Relaxed structures from a DFT study of Mn on Mg's site in MgO (Fm-3m)

They can include metastable forms and reference structures, such as a clean host or a free molecule. Learned potentials proposed many of the starting structures, and made any amorphous part.

A periodic cell (Mg38MnO39, charge -1), relaxed in HSE06:
78
Lattice="-6.306 4.204 6.306 -6.306 -6.306 4.204 6.306 4.204 6.306" pbc="T T T"
O -2.096 -2.107 2.095
Mg -2.067 -0.004 2.064
O 0.005 -0.006 2.183
Mg -4.229 -4.241 4.197
O -4.191 -2.102 4.196
Mg -2.098 -2.106 4.194
Mg -4.195 -0.001 4.2
O -2.102 -0.003 4.203
Mg 0.006 -0.004 4.208
O -4.197 2.098 4.199
Mg -2.095 2.095 4.2
O 0.006 2.103 4.204
Mg 2.107 2.096 4.199
Mg -6.3 -4.242 6.268
O -4.198 -4.211 6.299
O -6.3 -2.105 6.303
Mg -4.195 -2.112 6.298
O -2.102 -2.11 6.295
Mg -6.3 -0.016 6.302
O -4.191 -0.011 6.302
Mg -2.098 -0.007 6.303
O 0.006 -0.002 6.297
O -6.301 2.01 6.3
Mg -4.23 2.128 6.301
O -2.091 2.09 6.303
Mg 0.005 2.09 6.306
O 2.101 2.089 6.303
Mn -6.3 4.198 6.299
O -4.111 4.198 6.3
Mg -2.086 4.199 6.3
O 0.006 4.198 6.3
Mg 2.098 4.198 6.3
O 4.122 4.199 6.3
O -8.397 -2.111 8.395
Mg -6.301 -2.114 8.395
O -4.205 -2.11 8.395
Mg -2.067 -2.109 8.433
Mg -8.401 -0.008 8.401
O -6.3 -0.012 8.409
Mg -4.199 -0.007 8.401
O -2.097 -0.006 8.402
Mg 0.006 -0.037 8.434
Mg -6.3 2.128 8.369
O -4.197 2.097 8.401
Mg -2.095 2.098 8.403
O 0.006 2.103 8.395
Mg 2.108 2.098 8.403
Mg -4.229 4.199 8.37
O -2.091 4.201 8.409
Mg 0.005 4.205 8.409
O 2.101 4.201 8.409
O -8.397 0.001 10.501
Mg -6.301 0.001 10.498
O -4.205 0.001 10.502
Mg -2.066 -0.037 10.503
O 0.005 0.081 10.504
O -6.3 2.093 10.507
Mg -4.195 2.098 10.5
O -2.103 2.102 10.502
Mg 0.006 2.106 10.501
O -4.191 4.201 10.509
Mg -2.098 4.202 10.505
O 0.006 4.196 10.501
O -2.096 6.301 10.504
Mg 0.006 6.333 10.536
Mg -8.401 -0.005 12.604
O -6.3 -0.012 12.6
Mg -4.199 -0.005 12.605
O -2.097 -0.006 12.605
Mg -6.3 2.094 12.596
O -4.191 2.094 12.601
Mg -2.098 2.092 12.604
Mg -4.195 4.197 12.61
O -2.102 4.193 12.608
Mg -2.067 6.332 12.607
O -6.301 2.097 14.621
Mg -4.23 2.096 14.739
O -4.197 4.198 14.709

A periodic cell (Mg38MnO39, charge -1, net moment 4 μB), relaxed in HSE06 with forces of up to 0.16 eV/Å left:
78
Lattice="-6.306 4.204 6.306 -6.306 -6.306 4.204 6.306 4.204 6.306" pbc="T T T"
O -2.099 -2.106 2.096
Mg -2.074 -0.004 2.069
O 0.021 -0.009 2.206
Mg -4.223 -4.232 4.193
O -4.183 -2.096 4.194
Mg -2.097 -2.104 4.195
Mg -4.195 -0.003 4.201
O -2.104 -0.001 4.201
Mg 0.007 -0.003 4.215
O -4.195 2.098 4.196
Mg -2.091 2.096 4.204
O 0.008 2.105 4.207
Mg 2.106 2.094 4.201
Mg -6.304 -4.229 6.275
O -4.199 -4.208 6.298
O -6.301 -2.103 6.31
Mg -4.198 -2.109 6.294
O -2.108 -2.111 6.292
Mg -6.301 -0.036 6.305
O -4.185 -0.014 6.302
Mg -2.099 -0.008 6.302
O 0.004 0.001 6.296
O -6.301 1.947 6.3
Mg -4.223 2.121 6.298
O -2.085 2.084 6.305
Mg 0.007 2.091 6.306
O 2.099 2.084 6.303
Mn -6.3 4.199 6.3
O -4.066 4.201 6.312
Mg -2.073 4.198 6.3
O 0.005 4.199 6.3
Mg 2.083 4.199 6.3
O -8.396 -2.112 8.391
Mg -6.302 -2.115 8.397
O -4.212 -2.114 8.389
Mg -2.095 -2.109 8.411
Mg -8.399 -0.01 8.402
O -6.299 -0.02 8.416
Mg -4.2 -0.01 8.4
O -2.096 -0.004 8.403
Mg 0.009 -0.019 8.428
Mg -6.304 2.11 8.376
O -4.2 2.095 8.401
Mg -2.096 2.1 8.404
O 0.003 2.111 8.388
Mg 2.103 2.102 8.402
Mg -4.198 4.2 8.392
O -2.081 4.204 8.415
Mg 0.01 4.206 8.406
O 2.103 4.204 8.413
O -2.229 -2.11 10.491
O -8.392 0.007 10.501
Mg -6.3 0 10.498
O -4.208 0.007 10.498
Mg -2.07 -0.03 10.505
O 0.007 0.144 10.504
O -6.3 2.09 10.508
Mg -4.196 2.098 10.502
O -2.11 2.106 10.502
Mg 0.006 2.127 10.499
O -4.188 4.201 10.511
Mg -2.097 4.2 10.51
O 0.006 4.194 10.494
O -2.096 6.299 10.505
Mg 0.01 6.32 10.529
Mg -8.401 -0.004 12.602
O -6.303 -0.015 12.597
Mg -4.204 -0.005 12.599
O -2.1 -0.007 12.608
Mg -6.302 2.094 12.588
O -4.191 2.092 12.603
Mg -2.1 2.093 12.602
Mg -4.198 4.195 12.608
O -2.112 4.187 12.61
Mg -2.071 6.322 12.611
O -6.314 2.099 14.598
Mg -4.219 2.095 14.735
O -4.196 4.197 14.707

A periodic cell (Mg38MnO39, charge +2, net moment 3 μB), relaxed in DD-RSH-CAM:
78
Lattice="-6.306 4.204 6.306 -6.306 -6.306 4.204 6.306 4.204 6.306" pbc="T T T"
O 0.002 -0.001 1.913
O -2.096 -2.096 2.091
Mg -2.124 0 2.119
Mg -4.18 -4.185 4.198
O -4.22 -2.112 4.201
Mg -2.105 -2.103 4.194
Mg -4.199 0.004 4.201
O -2.085 -0.003 4.191
O -4.208 2.106 4.207
Mg -2.101 2.1 4.199
O 0.002 2.08 4.191
Mg 2.105 2.1 4.2
Mg 0 0.003 4.264
Mg -6.306 -4.189 6.322
O -4.21 -4.212 6.294
O -6.304 -2.128 6.284
Mg -4.198 -2.109 6.3
O -2.083 -2.103 6.31
Mg -6.305 -0.067 6.307
O -4.221 0.007 6.3
Mg -2.106 -0.003 6.307
O 0.001 -0.02 6.326
Mg -4.18 2.079 6.303
O -2.109 2.115 6.304
Mg 0.001 2.098 6.306
O 2.112 2.115 6.304
O -6.305 2.284 6.302
O -8.416 -2.106 8.418
Mg -6.306 -2.108 8.402
O -4.195 -2.106 8.419
Mg -2.125 -2.105 8.382
Mg -8.407 -0.002 8.403
O -6.304 0.007 8.382
Mg -4.201 -0.002 8.403
O -2.094 -0.01 8.41
Mg 0.002 0.019 8.387
Mg -6.306 2.08 8.42
O -4.21 2.108 8.397
Mg -2.103 2.1 8.404
O 0 2.092 8.425
Mg 2.103 2.1 8.404
Mg -4.179 4.203 8.425
O -2.109 4.204 8.388
Mg 0.002 4.207 8.406
O 2.112 4.204 8.389
O -10.692 -2.104 10.506
Mg -8.343 -2.104 10.505
O -6.305 -2.104 10.506
Mg -4.267 -2.104 10.506
O -1.917 -2.104 10.505
O 0.001 -0.186 10.505
O -8.416 -0.017 10.503
Mg -6.305 0 10.501
O -4.195 -0.017 10.504
Mg -2.125 0.019 10.504
O -6.304 2.118 10.481
Mg -4.198 2.101 10.5
O -2.083 2.092 10.507
Mg 0.002 2.165 10.5
O -4.221 4.201 10.497
Mg -2.106 4.208 10.507
O 0 4.226 10.524
O -2.094 6.31 10.513
Mg 0.002 6.288 10.485
Mg -6.304 2.095 12.543
Mg -8.409 -0.001 12.608
O -6.306 0.019 12.616
Mg -4.203 -0.002 12.608
O -2.096 -0.008 12.6
O -4.22 2.101 12.616
Mg -2.105 2.095 12.606
Mg -4.199 4.201 12.613
O -2.084 4.211 12.606
Mg -2.124 6.283 12.609
Mg -4.18 2.099 14.688
O -4.208 4.194 14.716
O -6.306 2.099 14.894
Mn -6.305 2.1 16.812

A periodic cell (Mg38MnO39, charge +1, net moment 4 μB), relaxed in DD-RSH-CAM:
78
Lattice="-6.306 4.204 6.306 -6.306 -6.306 4.204 6.306 4.204 6.306" pbc="T T T"
O -2.099 -2.099 2.098
Mg -2.111 -0.002 2.128
O 0.001 -0.002 2.13
Mg -4.179 -4.202 4.198
O -4.225 -2.118 4.2
Mg -2.105 -2.104 4.204
Mg -4.205 0.005 4.201
O -2.11 -0.002 4.207
Mg 0.001 -0.001 4.224
O -4.207 2.107 4.202
Mg -2.102 2.102 4.203
O 0.001 2.101 4.206
Mg 2.104 2.102 4.203
Mg -6.305 -4.213 6.34
O -4.208 -4.213 6.298
O -6.305 -2.125 6.286
Mg -4.205 -2.111 6.3
O -2.11 -2.104 6.294
Mg -6.305 -0.039 6.304
O -4.225 0.012 6.301
Mg -2.105 -0.002 6.297
O 0.001 0.001 6.301
Mg -4.179 2.096 6.303
O -2.106 2.109 6.306
Mg 0.001 2.102 6.3
O 2.109 2.109 6.305
O -6.305 2.272 6.302
O -4.273 4.202 6.302
O -8.41 -2.102 8.407
Mg -6.305 -2.107 8.408
O -4.201 -2.102 8.407
Mg -2.111 -2.103 8.372
Mg -8.405 0.001 8.402
O -6.305 0.011 8.385
Mg -4.205 0.001 8.402
O -2.099 -0.007 8.403
Mg 0.001 -0.006 8.366
Mg -6.305 2.104 8.441
O -4.205 2.105 8.405
Mg -2.099 2.097 8.405
O 0.001 2.087 8.422
Mg 2.101 2.098 8.405
Mg -4.193 4.202 8.435
O -2.103 4.201 8.4
Mg 0.001 4.205 8.399
O 2.106 4.201 8.4
Mg -8.386 -2.104 10.506
O -6.305 -2.104 10.506
Mg -4.224 -2.104 10.506
O -2.031 -2.104 10.505
O 0.001 -0.173 10.505
O -8.413 -0.011 10.502
Mg -6.305 -0.003 10.507
O -4.197 -0.011 10.502
Mg -2.125 0.002 10.504
O -6.305 2.097 10.507
Mg -4.199 2.1 10.51
O -2.079 2.086 10.506
Mg 0.001 2.138 10.503
O -4.194 4.202 10.513
Mg -2.098 4.21 10.507
O 0.001 4.223 10.521
O -2.096 6.311 10.509
Mg 0.001 6.311 10.467
Mg -8.408 -0.004 12.604
O -6.305 -0.003 12.601
Mg -4.202 -0.003 12.604
O -2.097 -0.009 12.605
Mg -6.305 2.099 12.583
O -4.194 2.1 12.6
Mg -2.099 2.093 12.606
Mg -4.198 4.202 12.603
O -2.078 4.216 12.607
Mg -2.125 6.3 12.61
O -6.305 2.101 14.677
Mg -4.193 2.101 14.679
O -4.205 4.197 14.709
Mn -6.305 2.1 16.812

A periodic cell (Mg38MnO39, net moment 5 μB), relaxed in DD-RSH-CAM:
78
Lattice="-6.306 4.204 6.306 -6.306 -6.306 4.204 6.306 4.204 6.306" pbc="T T T"
O -2.1 -2.102 2.096
Mg -2.113 -0.001 2.108
O 0.001 -0.001 2.154
Mg -4.191 -4.195 4.199
O -4.198 -2.098 4.197
Mg -2.101 -2.101 4.2
Mg -4.203 -0.001 4.202
O -2.106 0 4.204
Mg 0.001 0 4.212
O -4.204 2.103 4.201
Mg -2.098 2.1 4.203
O 0.001 2.104 4.206
Mg 2.101 2.1 4.203
Mg -6.305 -4.194 6.312
O -4.204 -4.209 6.3
O -6.305 -2.098 6.303
Mg -4.203 -2.105 6.299
O -2.105 -2.106 6.297
Mg -6.305 -0.013 6.305
O -4.199 -0.008 6.304
Mg -2.101 -0.005 6.301
O 0.001 0.001 6.296
O -6.305 2.044 6.302
Mg -4.191 2.089 6.302
O -2.094 2.095 6.304
Mg 0.001 2.1 6.302
O 2.096 2.095 6.304
O -8.401 -2.106 8.399
Mg -6.305 -2.106 8.402
O -4.21 -2.106 8.399
Mg -2.113 -2.104 8.393
Mg -8.405 -0.005 8.403
O -6.305 -0.009 8.409
Mg -4.205 -0.005 8.403
O -2.1 -0.004 8.405
Mg 0.001 0.009 8.392
Mg -6.305 2.089 8.415
O -4.204 2.102 8.402
Mg -2.099 2.103 8.404
O 0.001 2.107 8.398
Mg 2.101 2.103 8.404
Mg -4.191 4.203 8.414
O -2.095 4.204 8.409
Mg 0.001 4.204 8.405
O 2.097 4.204 8.409
O -10.452 -2.104 10.505
Mg -8.393 -2.104 10.506
O -6.305 -2.104 10.506
Mg -4.217 -2.104 10.506
O -2.158 -2.104 10.505
O -8.4 0.003 10.503
Mg -6.305 -0.001 10.505
O -4.21 0.003 10.503
Mg -2.113 0.009 10.505
O 0.001 0.054 10.505
O -6.305 2.098 10.511
Mg -4.203 2.103 10.506
O -2.105 2.106 10.504
Mg 0.001 2.112 10.502
O -4.199 4.205 10.51
Mg -2.101 4.203 10.508
O 0.001 4.196 10.504
O -2.1 6.307 10.508
Mg 0.001 6.292 10.495
Mg -8.405 -0.002 12.605
O -6.305 -0.006 12.602
Mg -4.205 -0.002 12.605
O -2.1 -0.005 12.606
Mg -6.305 2.098 12.595
O -4.199 2.098 12.603
Mg -2.101 2.1 12.605
Mg -4.203 4.199 12.607
O -2.105 4.196 12.61
Mg -2.113 6.293 12.608
O -6.305 2.099 14.653
Mg -4.191 2.1 14.699
O -4.204 4.2 14.712
Mn -6.305 2.1 16.812

A periodic cell (Mg38MnO39, charge -1), relaxed in DD-RSH-CAM:
78
Lattice="-6.306 4.204 6.306 -6.306 -6.306 4.204 6.306 4.204 6.306" pbc="T T T"
O -2.096 -2.106 2.094
Mg -2.069 -0.004 2.066
O 0.005 -0.005 2.19
Mg -4.227 -4.239 4.196
O -4.19 -2.101 4.195
Mg -2.098 -2.105 4.195
Mg -4.196 -0.002 4.2
O -2.104 -0.002 4.204
Mg 0.006 -0.003 4.207
O -4.198 2.099 4.2
Mg -2.094 2.095 4.2
O 0.006 2.105 4.205
Mg 2.106 2.096 4.2
Mg -6.301 -4.24 6.269
O -4.198 -4.211 6.298
O -6.3 -2.102 6.303
Mg -4.196 -2.111 6.297
O -2.104 -2.111 6.293
Mg -6.3 -0.015 6.303
O -4.19 -0.012 6.303
Mg -2.098 -0.008 6.303
O 0.006 -0.002 6.294
O -6.301 2.001 6.3
Mg -4.227 2.126 6.302
O -2.089 2.089 6.303
Mg 0.005 2.09 6.305
O 2.099 2.088 6.304
Mn -6.299 4.198 6.299
O -4.102 4.199 6.3
Mg -2.085 4.199 6.3
O 0.006 4.199 6.3
Mg 2.098 4.198 6.3
O 4.114 4.199 6.3
O -8.395 -2.112 8.394
Mg -6.301 -2.114 8.395
O -4.208 -2.111 8.393
Mg -2.07 -2.109 8.431
Mg -8.4 -0.009 8.401
O -6.3 -0.013 8.41
Mg -4.2 -0.008 8.401
O -2.096 -0.007 8.403
Mg 0.006 -0.036 8.431
Mg -6.3 2.126 8.372
O -4.198 2.098 8.4
Mg -2.094 2.099 8.403
O 0.006 2.104 8.393
Mg 2.106 2.099 8.403
Mg -4.227 4.2 8.373
O -2.089 4.202 8.41
Mg 0.005 4.205 8.409
O 2.099 4.202 8.41
O -8.395 0.003 10.5
Mg -6.301 0.001 10.498
O -4.207 0.003 10.5
Mg -2.069 -0.035 10.502
O 0.005 0.089 10.503
O -6.3 2.092 10.509
Mg -4.196 2.099 10.501
O -2.104 2.103 10.501
Mg 0.006 2.105 10.501
O -4.19 4.202 10.511
Mg -2.098 4.202 10.506
O 0.006 4.192 10.5
O -2.096 6.302 10.506
Mg 0.006 6.33 10.534
Mg -8.4 -0.004 12.603
O -6.3 -0.014 12.599
Mg -4.2 -0.004 12.604
O -2.097 -0.007 12.604
Mg -6.3 2.094 12.596
O -4.19 2.093 12.599
Mg -2.098 2.093 12.604
Mg -4.196 4.196 12.609
O -2.104 4.192 12.609
Mg -2.069 6.33 12.607
O -6.301 2.096 14.612
Mg -4.227 2.095 14.737
O -4.198 4.197 14.71

A periodic cell (Mg38MnO39, charge +3), relaxed in DD-RSH-CAM:
78
Lattice="-6.306 4.204 6.306 -6.306 -6.306 4.204 6.306 4.204 6.306" pbc="T T T"
O 0.001 0 1.826
O -2.087 -2.084 2.082
Mg -2.143 0 2.142
Mg -4.177 -4.163 4.198
O -4.223 -2.108 4.2
Mg -2.109 -2.101 4.187
Mg -4.197 0.008 4.205
O -2.076 -0.002 4.192
O -4.215 2.119 4.214
Mg -2.102 2.1 4.203
O 0.001 2.07 4.193
Mg 2.104 2.1 4.203
Mg 0.002 0.008 4.306
Mg -6.304 -4.174 6.325
O -4.215 -4.224 6.287
O -6.305 -2.13 6.28
Mg -4.198 -2.113 6.296
O -2.076 -2.104 6.31
Mg -6.305 -0.094 6.31
O -4.222 0.003 6.301
Mg -2.109 -0.005 6.314
O 0.001 -0.027 6.339
Mg -4.177 2.058 6.303
O -2.113 2.121 6.307
Mg 0.001 2.095 6.315
O 2.116 2.122 6.307
O -6.305 2.317 6.302
O 4.488 4.202 6.301
O -8.418 -2.11 8.426
Mg -6.305 -2.116 8.396
O -4.192 -2.11 8.425
Mg -2.143 -2.106 8.359
Mg -8.409 -0.005 8.404
O -6.306 0 8.377
Mg -4.202 -0.006 8.404
O -2.088 -0.021 8.419
Mg 0 0.038 8.389
Mg -6.305 2.06 8.419
O -4.216 2.12 8.389
Mg -2.102 2.104 8.404
O 0.001 2.098 8.43
Mg 2.105 2.104 8.403
Mg -4.161 4.204 8.447
O -2.112 4.209 8.382
Mg 0.001 4.214 8.411
O 2.114 4.209 8.382
O -10.791 -2.104 10.505
Mg -8.301 -2.104 10.506
O -6.305 -2.104 10.506
Mg -4.31 -2.104 10.506
O 0.001 -0.219 10.505
O -8.419 -0.023 10.5
Mg -6.305 0.003 10.492
O -4.19 -0.023 10.5
Mg -2.127 0.041 10.504
O -6.305 2.126 10.469
Mg -4.196 2.103 10.493
O -2.082 2.095 10.506
Mg 0.001 2.194 10.497
O -4.228 4.202 10.498
Mg -2.106 4.212 10.511
O 0.002 4.229 10.527
O -2.089 6.323 10.52
Mg 0.001 6.272 10.483
Mg -6.305 2.09 12.502
Mg -8.408 -0.001 12.604
O -6.305 0.028 12.615
Mg -4.202 -0.001 12.604
O -2.088 -0.021 12.593
O -4.228 2.1 12.615
Mg -2.107 2.09 12.602
Mg -4.195 4.199 12.62
O -2.081 4.207 12.607
Mg -2.127 6.261 12.609
Mg -4.161 2.098 14.666
O -4.217 4.183 14.725
O -6.304 2.097 14.98
Mn -6.306 2.101 16.812

A periodic cell (Mg38MnO39, charge +3, net moment 4 μB), relaxed in DD-RSH-CAM with forces of up to 0.10 eV/Å left:
78
Lattice="-6.306 4.204 6.306 -6.306 -6.306 4.204 6.306 4.204 6.306" pbc="T T T"
O -0.036 0 1.885
O -2.094 -2.058 2.07
Mg -2.151 0.006 2.271
Mg -4.172 -4.162 4.194
O -4.219 -2.101 4.194
Mg -2.106 -2.109 4.197
Mg -4.214 0.011 4.222
O -2.082 0.005 4.229
O -4.207 2.114 4.209
Mg -2.098 2.116 4.217
O 0.003 2.073 4.192
Mg 2.102 2.097 4.204
Mg 0.012 0.007 4.298
Mg -6.303 -4.19 6.319
O -4.208 -4.22 6.292
O -6.306 -2.134 6.28
Mg -4.214 -2.117 6.279
O -2.082 -2.11 6.272
Mg -6.299 -0.08 6.313
O -4.219 -0.004 6.307
Mg -2.106 0.004 6.305
O 0.001 -0.027 6.338
Mg -4.172 2.057 6.307
O -2.112 2.114 6.312
Mg -0.007 2.093 6.314
O 2.111 2.121 6.308
O -6.288 2.29 6.303
Mg -2.152 -2.112 8.23
O -8.416 -2.11 8.416
Mg -6.315 -2.116 8.394
O -4.187 -2.112 8.423
Mg -8.405 -0.009 8.408
O -6.305 0.004 8.381
Mg -4.204 -0.006 8.405
O -2.094 -0.048 8.431
Mg 0.004 0.02 8.394
Mg -6.302 2.078 8.413
O -4.207 2.113 8.396
Mg -2.1 2.107 8.399
O 0.001 2.094 8.426
Mg 2.101 2.104 8.402
Mg -4.161 4.204 8.446
O -2.109 4.208 8.391
Mg -0.008 4.214 8.413
O 2.12 4.21 8.384
Mn -12.524 -2.104 10.506
O -10.684 -2.104 10.506
Mg -8.33 -2.104 10.506
O -6.316 -2.104 10.506
Mg -4.33 -2.104 10.506
O -1.913 -2.104 10.505
O 0.018 -0.192 10.504
O -8.418 -0.016 10.495
Mg -6.313 0.005 10.493
O -4.195 -0.023 10.499
Mg -2.13 0.086 10.505
O -6.305 2.125 10.469
Mg -4.201 2.108 10.492
O -2.08 2.1 10.504
Mg 0.007 2.178 10.494
O -4.22 4.204 10.502
Mg -2.103 4.207 10.508
O 0 4.232 10.527
O -2.093 6.341 10.532
Mg 0.004 6.288 10.488
Mg -6.293 2.091 12.509
Mg -8.405 -0.017 12.59
O -6.304 0.025 12.615
Mg -4.204 0.001 12.603
O -2.093 -0.038 12.581
O -4.22 2.099 12.611
Mg -2.103 2.096 12.605
Mg -4.201 4.195 12.621
O -2.081 4.202 12.609
Mg -2.13 6.217 12.608
Mg -4.161 2.098 14.667
O -4.206 4.19 14.717
O -6.343 2.098 14.922

A periodic cell (Mg38MnO39, charge +3, net moment 2 μB), relaxed in DD-RSH-CAM:
78
Lattice="-6.306 4.204 6.306 -6.306 -6.306 4.204 6.306 4.204 6.306" pbc="T T T"
O 0.007 0.009 1.908
O -2.095 -2.093 2.089
Mg -2.104 0.018 2.118
O -4.213 -2.128 4.179
Mg -2.1 -2.1 4.195
Mg -4.198 0.009 4.21
O -2.082 -0.005 4.191
O -4.215 2.077 4.211
Mg -2.098 2.083 4.206
O -0.007 2.084 4.202
Mg 2.106 2.104 4.196
Mg -4.175 -4.185 4.283
Mg -0.006 0.001 4.268
Mg -6.311 -4.183 6.334
O -4.208 -4.214 6.304
O -6.305 -2.128 6.292
Mg -4.195 -2.105 6.309
O -2.086 -2.105 6.31
Mg -6.295 -0.078 6.295
O -4.22 -0.003 6.296
Mg -2.117 -0.009 6.298
O 0.008 -0.024 6.335
Mg -4.18 2.064 6.316
O -2.107 2.115 6.305
Mg 0.006 2.092 6.313
O 2.116 2.108 6.322
O -6.3 2.289 6.3
O -8.479 -2.05 8.424
Mg -6.287 -2.115 8.404
O -4.195 -2.109 8.424
Mg -2.137 -2.12 8.381
Mg -8.294 0.033 8.404
O -6.288 0.008 8.38
Mg -4.202 -0.001 8.403
O -2.118 -0.013 8.409
Mg -0.12 -0.017 8.381
O 0.057 2.035 8.425
Mg -6.291 2.097 8.419
O -4.212 2.114 8.394
Mg -2.12 2.103 8.403
Mg 2.139 2.238 8.4
Mg -4.177 4.2 8.433
O -2.1 4.199 8.382
Mg -0.005 4.224 8.402
O 2.116 4.227 8.383
O -10.691 -2.091 10.485
Mg -8.353 -2.1 10.503
O -6.312 -2.104 10.504
Mg -4.272 -2.091 10.493
O -1.917 -2.096 10.505
Mn -0.002 -2.101 10.505
O 0.011 -0.181 10.489
O -8.421 -0.011 10.491
Mg -6.296 0.006 10.507
O -4.196 -0.01 10.506
Mg -2.133 0.027 10.514
O -6.303 2.118 10.48
Mg -4.201 2.097 10.492
O -2.084 2.095 10.503
Mg 0.005 2.146 10.499
O -4.222 4.202 10.496
Mg -2.097 4.204 10.498
O 0.003 4.21 10.513
O -2.096 6.306 10.514
Mg -0.019 6.268 10.485
Mg -6.309 2.095 12.538
Mg -4.197 4.205 12.537
Mg -8.402 0.001 12.612
O -6.306 0.02 12.614
Mg -4.202 -0.009 12.596
O -2.095 0.001 12.609
O -4.226 2.114 12.64
Mg -2.111 2.102 12.61
O -2.089 4.214 12.618
Mg -2.119 6.286 12.605
Mg -4.215 1.952 14.69
O -4.209 4.195 14.711
O -6.301 2.099 14.885

A periodic cell (Mg38MnO39, charge -1, net moment 2 μB), relaxed in DD-RSH-CAM:
78
Lattice="-6.306 4.204 6.306 -6.306 -6.306 4.204 6.306 4.204 6.306" pbc="T T T"
O -2.103 -2.101 2.093
Mg -2.088 0.001 2.07
O 0.001 0 2.203
Mg -4.209 -4.219 4.197
O -4.187 -2.091 4.196
Mg -2.098 -2.097 4.195
Mg -4.199 0.003 4.204
O -2.108 0.002 4.206
Mg 0.002 0 4.211
O -4.202 2.104 4.203
Mg -2.097 2.098 4.203
O 0 2.108 4.205
Mg 2.098 2.099 4.2
Mg -6.307 -4.225 6.273
O -4.2 -4.208 6.297
O -6.306 -2.095 6.305
Mg -4.201 -2.107 6.298
O -2.11 -2.107 6.296
Mg -6.306 -0.02 6.306
O -4.191 -0.01 6.305
Mg -2.103 -0.005 6.306
O 0 0 6.296
O -6.315 1.971 6.303
Mg -4.223 2.129 6.304
O -2.086 2.087 6.306
Mg 0 2.088 6.306
O 2.085 2.083 6.305
Mg 2.072 4.201 6.302
O 4.049 4.192 6.302
O -8.39 -2.108 8.389
Mg -6.304 -2.109 8.393
O -4.219 -2.107 8.389
Mg -2.089 -2.102 8.43
Mg -8.401 -0.005 8.402
O -6.303 -0.011 8.415
Mg -4.205 -0.002 8.402
O -2.102 -0.004 8.407
Mg -0.001 -0.025 8.431
Mg -6.303 2.123 8.376
O -4.202 2.102 8.4
Mg -2.099 2.101 8.405
O -0.001 2.109 8.392
Mg 2.098 2.104 8.405
Mg -4.215 4.2 8.377
O -2.086 4.205 8.418
Mg 0 4.208 8.414
O 2.086 4.206 8.418
O -10.353 -2.094 10.505
Mg -8.375 -2.102 10.505
O -6.305 -2.104 10.506
O -8.39 0.016 10.502
Mg -6.305 0.01 10.501
O -4.219 0.012 10.502
Mg -2.082 -0.031 10.503
O 0.01 0.127 10.504
O -6.303 2.098 10.511
Mg -4.2 2.103 10.501
O -2.111 2.108 10.502
Mg 0.003 2.118 10.501
O -4.194 4.205 10.511
Mg -2.103 4.205 10.51
O 0.001 4.193 10.502
O -2.103 6.306 10.51
Mg 0.004 6.324 10.534
Mg -8.401 0 12.607
O -6.304 -0.009 12.602
Mg -4.206 0 12.604
O -2.102 -0.006 12.604
Mg -6.306 2.098 12.596
O -4.197 2.096 12.601
Mg -2.106 2.095 12.603
Mg -4.204 4.195 12.612
O -2.116 4.19 12.611
Mg -2.095 6.318 12.61
O -6.305 2.099 14.604
Mg -4.216 2.097 14.737
O -4.201 4.199 14.714
Mn -6.305 2.1 16.812

A periodic cell (Mg38MnO39, charge -1, net moment 6 μB), relaxed in DD-RSH-CAM:
78
Lattice="-6.306 4.204 6.306 -6.306 -6.306 4.204 6.306 4.204 6.306" pbc="T T T"
O -2.1 -2.104 2.096
Mg -2.112 -0.001 2.106
O 0.001 -0.002 2.159
Mg -4.192 -4.197 4.199
O -4.198 -2.099 4.198
Mg -2.101 -2.102 4.2
Mg -4.202 -0.003 4.202
O -2.106 0 4.204
Mg 0.001 0 4.211
O -4.203 2.101 4.2
Mg -2.099 2.1 4.202
O 0.001 2.107 4.205
Mg 2.101 2.1 4.202
Mg -6.305 -4.197 6.311
O -4.203 -4.206 6.301
O -6.305 -2.099 6.305
Mg -4.202 -2.103 6.299
O -2.106 -2.106 6.297
Mg -6.304 -0.013 6.304
O -4.197 -0.007 6.304
Mg -2.101 -0.005 6.301
O 0.002 0.001 6.297
O -6.305 2.036 6.301
Mg -4.192 2.09 6.302
O -2.094 2.094 6.303
Mg 0.001 2.099 6.302
O 2.096 2.095 6.303
O -4.142 4.202 6.302
Mg -2.09 4.202 6.302
O -8.4 -2.105 8.399
Mg -6.305 -2.104 8.402
O -4.21 -2.105 8.398
Mg -2.112 -2.104 8.395
Mg -8.406 -0.004 8.403
O -6.305 -0.008 8.41
Mg -4.205 -0.004 8.403
O -2.101 -0.002 8.405
Mg 0.001 0.008 8.396
Mg -6.305 2.09 8.411
O -4.203 2.1 8.403
Mg -2.099 2.103 8.404
O 0.001 2.107 8.397
Mg 2.102 2.102 8.404
Mg -4.192 4.203 8.412
O -2.094 4.204 8.409
Mg 0.001 4.202 8.405
O 2.096 4.204 8.409
O -6.305 -2.104 10.506
Mg -4.214 -2.103 10.505
O -2.162 -2.104 10.506
O -8.401 0.003 10.504
Mg -6.305 -0.001 10.505
O -4.21 0.004 10.504
Mg -2.112 0.008 10.505
O 0.001 0.062 10.506
O -6.305 2.097 10.51
Mg -4.203 2.103 10.506
O -2.106 2.105 10.504
Mg 0.001 2.112 10.504
O -4.199 4.204 10.51
Mg -2.102 4.201 10.508
O 0.001 4.197 10.502
O -2.101 6.305 10.506
Mg 0.001 6.295 10.496
Mg -8.405 -0.001 12.605
O -6.305 -0.009 12.602
Mg -4.205 -0.002 12.605
O -2.1 -0.002 12.607
Mg -6.305 2.098 12.597
O -4.198 2.098 12.603
Mg -2.102 2.102 12.605
Mg -4.202 4.2 12.607
O -2.106 4.198 12.609
Mg -2.112 6.295 12.608
O -6.305 2.101 14.648
Mg -4.192 2.099 14.701
O -4.203 4.202 14.711
Mn -6.305 2.1 16.812
